Calculated properties

Crystal & Space group & Case & Theory & Remark & Result & measured \\
\hline
CdHfO3 & R3c & (11-20) surface, 8.3 Å film & PBEsol & - & surface energy σ 1.3 J/m2 & - \\
YSc2InN4 & Pmmm & C substituting for N (next to 2 In, 2 Sc and 2 Y), 1 in 16 & PBEsol & doubtful: the moment doesn't fit the electron count, so bands are partly filled on this k-mesh & total spin moment m$_s$ of the cell 0.606 μ_B; largest single-site spin moment (m$_{max}$) 0.173 μ_B & - \\
orthorhombic Se1 Te2 Zn3 (100) & Imm2 & 8.4 Å slab & PBEsol & - & CBM depth below vacuum 3.5 eV & - \\
InSbSTe2 & R3m & sheet, 1 layer & HSE06@PBE & - & calculated minimum direct energy gap 1.400 eV & - \\
L10 NiPt & P4/mmm & gold substitutional on platinum (Au$_{Pt}$), 1 in every 16 substituted & PBEsol & - & average DOS within approximately ±0.4 eV of the Fermi level 1.443 states/eV per atom; spin polarization around the Fermi energy -37.43 %; total spin moment m$_s$ of the cell 15.66 μ_B; largest single-site spin moment (m$_{max}$) 0.676 μ_B & - \\
monoclinic Ge2 In1 O7 Sc1 & C2 & - & PBE & - & θ$_D$ from elastic constants 458.0 K & - \\
Pd & Fm-3m & (110) surface, 4.2 Å film & PBE & - & vacuum work function 4.6 eV & work function = 5.13 eV ((110) face, Experiment quoted from Yagi et al.) \\
tetragonal Bi1 Nb1 O8 Si2 & I$\bar{4}$m2 & phosphorus substitutional on oxygen (P$_{O}$) (2-fold site), 1 in every 24 substituted & LAK & doubtful & calculated width of the largest electronic gap close to E$_F$ 0.605 eV & - \\